{"formula": "Sc2Ni2Sn(100)", "sg": "P4/mbm, no. 127", "case": "7.1 Å thick film", "xc": "DFT-r2SCAN", "remark": "doubtful: it includes the strain energy of another functional's geometry", "surface energy per unit area [J/m2]": 1.6}
{"formula": "MgIrAl2", "sg": "Fm-3m, no. 225", "case": "neutral Mg-on-Al antisite defect (MgAl), supercell size: 32 atoms, reference: pure elements", "xc": "DFT-PBE", "formation energy [eV]": 0.4}
{"formula": "Ga3AlAs4", "sg": "P-4m2", "case": "neutral Ga vacancy (site 2 of 2), under +1% of biaxial strain in the (001) plane, 32-atom cell, from the pure elements", "xc": "DFT-PBEsol", "formation energy [eV]": 3.3}
{"formula": "ScVNO", "sg": "R3m, no. 160", "xc": "PET-OMAD-S (machine-learned potential)", "remark": "without LO-TO splitting", "highest-frequency Γ mode without LO–TO splitting [cm-1]": 649}
{"formula": "HfThSi2O8", "sg": "I-4m2, no. 119", "xc": "MACE-MPA-0 (machine-learned potential)", "V/N [Å³ per atom]": 12}
{"formula": "clinopyroxene MgGeO3(001)", "sg": "C2/c, no. 15", "case": "10.2 Å thick film", "measured": "bulk MgGeO3 (Pbca): optical gap = 5.68 eV (polycrystal, 295 K, diffuse reflectance)", "xc": "DFT-HSE06", "calculated lowest direct bandgap [eV]": 4.235}
{"formula": "Sn2PbSiGe4", "sg": "Pm", "xc": "DFT-r2SCAN", "average DOS within approximately ±0.4 eV of the Fermi level [states/eV per atom]": 0.083, "maximum zone-centre phonon frequency ω_max of the modelled cell [cm-1]": 347.2, "ΔH_mix relative to SnSiGe2 (Pm) and SnPbGe2 (Pm) [meV per atom]": 29.84}
{"formula": "BeTa3Ga", "sg": "Cmmm, no. 65", "xc": "PET-OMat-S (machine-learned potential)", "compression modulus [GPa]": 173}
{"formula": "La2Ni4SiGe3", "sg": "Amm2, no. 38", "xc": "LAK", "remark": "doubtful", "average DOS within approximately ±0.4 eV of the Fermi level [states/eV per atom]": 0.690}
{"formula": "TaNbN", "sg": "P31m, no. 157", "xc": "DFT-r2SCAN", "lattice parameter a [angstrom]": 5.299, "cell parameter along the c axis [angstrom]": 4.959}
{"formula": "Sc3In2N5", "sg": "C2/m, no. 12", "case": "substitutional Pb impurity at the Sc site (PbSc) (site 1 of 2), 1/9 substitution", "xc": "DFT-PBE", "remark": "doubtful", "total spin magnetic moment of the cell [μ_B]": 0.926}
{"formula": "MgO", "sg": "I4/mmm, no. 139", "case": "substitutional P impurity at the O site (PO), +0.8% (001) epitaxial strain, dopant fraction 1/27", "xc": "r2SCAN+D3(BJ)-ATM", "substitutional energy [eV]": 10.0}
{"formula": "NbS2Cl2", "sg": "C2/m, no. 12", "case": "2D form, 2 layers thick", "xc": "PBE0@PBE", "ionization energy [eV]": 6.3}
{"formula": "In5NP2As2", "sg": "R3m, no. 160", "xc": "DFT-PBE", "ΔH_f [eV per atom]": 0.0}
{"formula": "NbS2", "sg": "P6_3mc, no. 186", "case": "2D form, 2 layers thick", "xc": "PBE+D3(BJ)", "average DOS within approximately ±0.2 eV of the Fermi level [states/eV per atom]": 0.585}
{"formula": "W2MoN3", "sg": "P3m1, no. 156", "case": "neutral vacancy on the Mo sublattice (VMo) (site 2 of 2), supercell size: 48 atoms, reference: pure elements", "xc": "DFT-PBE", "formation energy [eV]": 1.4}
{"formula": "Zn3S2Se(100)", "sg": "Imm2, no. 44", "case": "5.8 Å thick film", "xc": "PBE+D4", "remark": "doubtful: it includes the strain energy of another functional's geometry", "surface energy per unit area [J/m2]": 0.6}
{"formula": "WGe2", "sg": "I4/mmm, no. 139", "case": "neutral vacancy on the W sublattice (VW), 48-atom supercell", "xc": "DFT-r2SCAN", "average DOS within approximately ±0.4 eV of the Fermi level [states/eV per atom]": 0.179}
{"formula": "CaCuO2", "sg": "P4/mmm, no. 123", "case": "substitutional Sb impurity at the Ca site (SbCa), 1/8 substitution", "xc": "SevenNet-0 (machine-learned potential)", "substitutional energy [eV]": 4.0}
{"formula": "LiRuIn2(110)", "sg": "Fm-3m, no. 225", "case": "9.1 Å thick film", "xc": "DFT-PBEsol", "work function Φ [eV]": 4.3}
{"formula": "GaInAsSb(11-20)", "sg": "R3m, no. 160", "case": "4.3 Å thick film", "xc": "DFT-PBEsol", "electron affinity χ [eV]": 3.8}
{"formula": "rutile TiO2(110)", "case": "6.5 Å thick film", "measured": "TiO2 (rutile, P42/mnm): mean surface energy = 2.2 J/m² (calorimetry)", "xc": "PET-MAD-S 1.6 (machine-learned potential)", "surface energy per unit area [J/m2]": 0.5}
{"formula": "Ni2SeS(11-20)", "sg": "P-6m2, no. 187", "case": "7.1 Å thick film", "xc": "RPBE", "work function Φ [eV]": 4.6}
{"formula": "3R-WS2", "case": "2D form, 2 layers thick", "xc": "DFT (LDA)", "directionally averaged hole effective mass (harmonic mean) [m_e]": 0.795}